Simulation summary

Compound  Symmetry  Method  V/N [Å³/atom]  experimental value
orthorhombic NiPrGe2  Cmcm  r2SCAN meta-GGA  18.8  -
rhombohedral ZrCeSr2O6  R3  r2SCAN meta-GGA  15.9  -
trigonal K6Na6C28H9  P3  r²SCAN+rVV10  12.9  -
orthorhombic Hf2ScCaN4  Imma  r2SCAN meta-GGA  12.2  -
Mn5O8  C2/m  r²SCAN+U  10.5  volume 10.42 Å³/atom (diffraction)
monoclinic Bi3Sb2I2F13  Cc  r²SCAN+D4  17.2  -
orthorhombic BeSi2CN2  Cmc21  HSE06 hybrid DFT  8.9  -
Cs3SiF7  P4/mbm  r²SCAN+rVV10  18.5  volume 19.35 Å³/atom (diffraction)
tetragonal Hf2KN3  I4/mmm  r2SCAN meta-GGA  15.3  -
tetragonal Ti2CsOTe2  P4/mmm  r²SCAN+rVV10  25.2  -
TcN2  Pa-3  r2SCAN meta-GGA  9.9  -
orthorhombic BaSi4O9  Pbcm  r2SCAN meta-GGA  14.8  -